DFT results

MgSnO2(OH)2 in P42/m; r2SCAN; mass per unit volume 3.88 g/cm3; E_coh 4.45 eV atom⁻¹
Ba2TiGeO6 in Fm-3m; HSE06; E_f -2.70 eV atom⁻¹
Cu3AlSiSe5 in Cc; HSE06; calculated minimum direct band gap 1.17 eV; mass per unit volume 4.96 g/cm3
lanthanum magnesium silver arsenide LaMgAgAs2 in P3m1; HSE06; calculated E_gap 1.16 eV
barium tantalum arsenide Ba2TaAs3 in Pnma; an optimally tuned hybrid (PBE-based); tuned short-range Hartree–Fock exchange fraction 22.0 %; quadratic spread of the Wannier function used to tune the functional 3.99 Å²
Mg13Ni4TcO18 in P4/nmm; r²SCAN+U (remark: the magnetic order is undecided); net magnetization 0.00 μB per atom
lithium copper aluminum sulfide LiCuAl2S4 in Pc; HSE06; calculated minimum direct band gap 3.97 eV
aluminum tungsten oxide AlWO4 in P21/c, (100)-oriented surface; r²SCAN+U; γ_surf 1.60 J m⁻²
cesium gallium selenide CsGaSe2 in I-42d; r2SCAN; volume 32.5 Å³ per atom
double perovskite LiBa2OsO6; r2SCAN; net magnetization 0.10 μB per atom
Li4Ca3Si2N6 in C2/m, (20-1) surface; r²SCAN+rVV10; ionization potential 3.20 eV
yttrium telluride Y2Te3 in R-3m; r²SCAN+rVV10; bulk modulus 27 GPa
MgHf(BO3)2 in R-3; r²SCAN+U, scaled to measurement; Mn²⁺ emission energy (r2SCAN+U) 1.93 eV
strontium tantalum oxide Sr5Ta4O15 in P-3m1; HSE06; calculated minimum direct band gap 4.51 eV; vs experiment: band gap = 4.51 eV (powder, optical absorption)
lead lutetium tantalum oxide Pb2Lu17Ta5O42 in P1; HSEsol; calculated E_gap with SO coupling 3.00 eV; mass per unit volume 9.92 g/cm3; energy above the convex hull of competing phases 25 meV per atom
TiRuTe in F-43m, (110) surface; r2SCAN; γ_surf 1.38 J m⁻²